We ran Boltzmann equation in r2SCAN on cubic ordered Mg0.75Zn0.25S (P-43m) and found that its average lattice thermal conductivity at 300 K from the Boltzmann transport equation with r2SCAN is 17.73 W/m·K, its lowest directional κL at 300 K (r2SCAN, phonon BTE) is 17.73 W/m·K, its lattice thermal conductivity anisotropy ratio κ_max/κ_min at 300 K (BTE, r2SCAN) is 1.00, its r2SCAN Boltzmann-equation mean phonon linewidth relative to frequency at 300 K is 0.78 % and its relative coherence contribution to the lattice thermal conductivity at 300 K (BTE, r2SCAN) is 1.52 %.
When orthorhombic BaMg2O3 (Cmc2_1) (temperature: 300) is calculated with Boltzmann equation in r2SCAN, the average lattice thermal conductivity at 300 K from the Boltzmann transport equation with r2SCAN is 5.60 W/m·K, the minimum over directions of the r2SCAN lattice thermal conductivity (LTC) at 300 K is 5.14 W/m·K, the lattice thermal conductivity anisotropy ratio κ_max/κ_min at 300 K (BTE, r2SCAN) is 1.25, the r2SCAN Boltzmann-equation mean phonon linewidth relative to frequency at 300 K is 2.01 % and the relative coherence contribution to the lattice thermal conductivity at 300 K (BTE, r2SCAN) is 7.97 %.
Measurements on CdSe (P63mc) find a thermal conductivity of 4.53 W/(m K) (295 K). We ran Boltzmann equation in r2SCAN+rVV10 on sphalerite-type CdSe (temperature: 300) and found that its average lattice thermal conductivity at 300 K from the Boltzmann transport equation with r2SCAN is 7.10 W/m·K, its lowest directional κL at 300 K (r2SCAN, phonon BTE) is 7.10 W/m·K, its lattice thermal conductivity anisotropy ratio κ_max/κ_min at 300 K (BTE, r2SCAN) is 1.00, its r2SCAN+vdW average phonon linewidth-to-frequency ratio at 300 K is 2.6 % and its relative coherence contribution to the lattice thermal conductivity at 300 K (dispersion-corrected r2SCAN) is 1.75 %.
When Zn2TeS (I-42d) (temperature: 300) is calculated with Boltzmann equation in r2SCAN, the average lattice thermal conductivity at 300 K from the Boltzmann transport equation with r2SCAN is 14.32 W/m·K, the lowest directional κL at 300 K (r2SCAN, phonon BTE) is 14.18 W/m·K, the lattice thermal conductivity anisotropy ratio κ_max/κ_min at 300 K (BTE, r2SCAN) is 1.03, the r2SCAN Boltzmann-equation mean phonon linewidth relative to frequency at 300 K is 1.52 % and the relative coherence contribution to the lattice thermal conductivity at 300 K (BTE, r2SCAN) is 0.95 %.
When orthorhombic Al2GeN4Zn (Pmn2_1) (temperature: 300) is calculated with Boltzmann equation in r2SCAN, the average lattice thermal conductivity at 300 K from the Boltzmann transport equation with r2SCAN is 73.45 W/m·K, the minimum over directions of the r2SCAN lattice thermal conductivity (LTC) at 300 K is 65.0 W/m·K, the lattice thermal conductivity anisotropy ratio κ_max/κ_min at 300 K (BTE, r2SCAN) is 1.21, the r2SCAN Boltzmann-equation mean phonon linewidth relative to frequency at 300 K is 0.40 % and the relative coherence contribution to the lattice thermal conductivity at 300 K (BTE, r2SCAN) is 0.00 %.
When orthorhombic Al2GaP3 (Imm2) (temperature: 300, grain: 20) is calculated with Boltzmann equation in r2SCAN, the average lattice thermal conductivity at 300 K from the Boltzmann transport equation with r2SCAN is 45.30 W/m·K, the lowest directional κL at 300 K (r2SCAN, phonon BTE) is 41.18 W/m·K, the lattice thermal conductivity anisotropy ratio κ_max/κ_min at 300 K (BTE, r2SCAN) is 1.29, the r2SCAN Boltzmann-equation mean phonon linewidth relative to frequency at 300 K is 0.40 %, the relative coherence contribution to the lattice thermal conductivity at 300 K (BTE, r2SCAN) is 0.21 % and the average lattice thermal conductivity at 300 K for a grain size of 20 nm (r2SCAN) is 6.64 W/m·K.
We ran Boltzmann equation in r2SCAN on orthorhombic Ga2MgN4Si (Pmn2_1) (temperature: 300, grain: 20) and found that its average lattice thermal conductivity at 300 K from the Boltzmann transport equation with r2SCAN is 74.52 W/m·K, its lowest directional κL at 300 K (r2SCAN, phonon BTE) is 69.15 W/m·K, its lattice thermal conductivity anisotropy ratio κ_max/κ_min at 300 K (BTE, r2SCAN) is 1.14, its r2SCAN Boltzmann-equation mean phonon linewidth relative to frequency at 300 K is 0.41 %, its relative coherence contribution to the lattice thermal conductivity at 300 K (BTE, r2SCAN) is 0.26 % and its average lattice thermal conductivity at 300 K for a grain size of 20 nm (r2SCAN) is 8.5 W/m·K.
When orthorhombic NaNb3O6 (Immm) (temperature: 300) is calculated with Boltzmann equation in r2SCAN (remark: without scattering by electrons), the average lattice thermal conductivity at 300 K from the Boltzmann transport equation with r2SCAN is 8.03 W/m·K, the minimum over directions of the r2SCAN lattice thermal conductivity (LTC) at 300 K is 7.00 W/m·K and the lattice thermal conductivity anisotropy ratio κ_max/κ_min at 300 K (BTE, r2SCAN) is 1.25.
When orthorhombic AgGaMg2Se4 (Pmn2_1) (temperature: 300) is calculated with Boltzmann equation in r2SCAN+rVV10, the average lattice thermal conductivity at 300 K from the Boltzmann transport equation with r2SCAN is 1.83 W/m·K, the lowest directional κL at 300 K (r2SCAN, phonon BTE) is 1.65 W/m·K, the lattice thermal conductivity anisotropy ratio κ_max/κ_min at 300 K (BTE, r2SCAN) is 1.20, the r2SCAN Boltzmann-equation mean phonon linewidth relative to frequency at 300 K is 2.04 % and the relative coherence contribution to the lattice thermal conductivity at 300 K (BTE, r2SCAN) is 6.59 %.
We ran Boltzmann equation in r2SCAN+rVV10 on tetragonal ordered Mg0.8Zn0.2Se (I-4) (temperature: 300) and found that its average lattice thermal conductivity at 300 K from the Boltzmann transport equation with r2SCAN is 14.36 W/m·K, its lowest directional κL at 300 K (r2SCAN, phonon BTE) is 13.58 W/m·K, its lattice thermal conductivity anisotropy ratio κ_max/κ_min at 300 K (BTE, r2SCAN) is 1.09, its r2SCAN Boltzmann-equation mean phonon linewidth relative to frequency at 300 K is 0.79 % and its relative coherence contribution to the lattice thermal conductivity at 300 K (BTE, r2SCAN) is 0.73 %.
We ran Boltzmann equation in r2SCAN+rVV10 on orthorhombic AlCdSbSe (Pmn2_1) (temperature: 300) and found that its average lattice thermal conductivity at 300 K from the Boltzmann transport equation with r2SCAN is 6.13 W/m·K, its lowest directional κL at 300 K (r2SCAN, phonon BTE) is 4.75 W/m·K, its lattice thermal conductivity anisotropy ratio κ_max/κ_min at 300 K (BTE, r2SCAN) is 1.59, its r2SCAN Boltzmann-equation mean phonon linewidth relative to frequency at 300 K is 1.19 % and its relative coherence contribution to the lattice thermal conductivity at 300 K (BTE, r2SCAN) is 0.88 %.
When monoclinic In2STe2 (Cc) (temperature: 300) is calculated with Boltzmann equation in r2SCAN+rVV10, the average lattice thermal conductivity at 300 K from the Boltzmann transport equation with r2SCAN is 2.28 W/m·K, the lowest directional κL at 300 K (r2SCAN, phonon BTE) is 1.73 W/m·K, the lattice thermal conductivity anisotropy ratio κ_max/κ_min at 300 K (BTE, r2SCAN) is 1.68, the r2SCAN+vdW average phonon linewidth-to-frequency ratio at 300 K is 1.8 % and the relative coherence contribution to the lattice thermal conductivity at 300 K (dispersion-corrected r2SCAN) is 2.26 %.
We ran Boltzmann equation in r2SCAN+rVV10 on monoclinic Ga4HgSb4Te (Cm) (temperature: 300) and found that its average lattice thermal conductivity at 300 K from the Boltzmann transport equation with r2SCAN is 2.95 W/m·K, its lowest directional κL at 300 K (r2SCAN, phonon BTE) is 2.16 W/m·K, its lattice thermal conductivity anisotropy ratio κ_max/κ_min at 300 K (BTE, r2SCAN) is 1.93, its r2SCAN Boltzmann-equation mean phonon linewidth relative to frequency at 300 K is 1.37 % and its relative coherence contribution to the lattice thermal conductivity at 300 K (BTE, r2SCAN) is 2.91 %.
When tetragonal ordered Cd0.2Zn0.8Se (I-4) (temperature: 300) is calculated with Boltzmann equation in r2SCAN, the average lattice thermal conductivity at 300 K from the Boltzmann transport equation with r2SCAN is 8.39 W/m·K, the lowest directional κL at 300 K (r2SCAN, phonon BTE) is 8.20 W/m·K, the lattice thermal conductivity anisotropy ratio κ_max/κ_min at 300 K (BTE, r2SCAN) is 1.04, the r2SCAN Boltzmann-equation mean phonon linewidth relative to frequency at 300 K is 1.23 % and the relative coherence contribution to the lattice thermal conductivity at 300 K (BTE, r2SCAN) is 1.90 %.
When orthorhombic F4LaTl (Pnma) (temperature: 300) is calculated with Boltzmann equation in r2SCAN, the average lattice thermal conductivity at 300 K from the Boltzmann transport equation with r2SCAN is 0.95 W/m·K, the lowest directional κL at 300 K (r2SCAN, phonon BTE) is 0.60 W/m·K, the lattice thermal conductivity anisotropy ratio κ_max/κ_min at 300 K (BTE, r2SCAN) is 2.19, the r2SCAN Boltzmann-equation mean phonon linewidth relative to frequency at 300 K is 6.29 % and the relative coherence contribution to the lattice thermal conductivity at 300 K (BTE, r2SCAN) is 35.70 %.
When ZnBeTe2 (I-42d) (temperature: 300) is calculated with Boltzmann equation in r2SCAN+rVV10, the average lattice thermal conductivity at 300 K from the Boltzmann transport equation with r2SCAN is 16.73 W/m·K, the lowest directional κL at 300 K (r2SCAN, phonon BTE) is 15.85 W/m·K, the lattice thermal conductivity anisotropy ratio κ_max/κ_min at 300 K (BTE, r2SCAN) is 1.08, the r2SCAN Boltzmann-equation mean phonon linewidth relative to frequency at 300 K is 0.51 % and the relative coherence contribution to the lattice thermal conductivity at 300 K (BTE, r2SCAN) is 0.86 %.